HfZrS4 (P-3m1) (-4.5% uniaxial strain along [1-100]) was studied in LDA, where its hole conductivity effective mass (directional harmonic mean) equals 0.319 m0. Hg2Pr (P6/mmm, no. 191) was studied in r²SCAN (remark: not the ground state), where its net magnetization equals 0.8 μB per atom. calomel (ClHg) was studied in r2SCAN+D3(BJ), where its hole conductivity effective mass (directional harmonic mean) equals 1.228 m0. NbP2Ta (Pmm2, no. 25) (under uniaxial strain of +1% in the [100] direction) was studied in PET-OMat-S (machine-learned potential), where its V/N equals 16 Å³/atom. Within MACE-MPA-0 (machine-learned potential), BaHfSe2 (R3m, no. 160) is found to have a V/N of 35 Å³/atom. In the lab, NaO3Ta (Pm-3m) shows a volume of 12.15 Å³/atom (diffraction). cubic NaO3Ta (Pm-3m, no. 221) was studied in r2SCAN+SOC, where its V/N equals 12 Å³/atom. CuFeSi2 (Pmn21, no. 31) was studied in PET-OMat-S (machine-learned potential) (remark: doubtful: it relaxed to a cell whose proportions differ from the given one's by over 8%; without LO-TO splitting), where its maximum zone-center phonon frequency (no LO-TO splitting) equals 409 1/cm. CSnZr2 MAX phase (+1.5% (0001) biaxial strain) was studied in SevenNet-0 (machine-learned potential), where its V/N equals 19 Å³/atom. calcite-type CO3Sr (R-3c, no. 167) (under uniaxial strain of -1.5% in the [1-100] direction) was studied in HSE06@PBE, where its calculated direct band gap equals 6.704 eV. MoN2W (P-3m1, no. 164) (+1% (11-20) biaxial strain) was studied in r²SCAN, where its V/N equals 10 Å³/atom. Within MEAM (force field), Pd3Ti2 (Cmcm, no. 63) (+2.4% [010]/[001] shear strain) is found to have an energy relative to the unstrained structure of 0.022 meV per atom and a stress in shear of -0.137 GPa. A sheet of SnTe was studied in PBE, where its ⟨dNN⟩ equals 2.933 Å, its thickness excluding van der Waals radii equals 3.173 Å, its cell parameter a equals 4.549 Å, its cell length b equals 4.601 Å and its mean Te-site bond distance (CN = 5) equals 3.184 Å.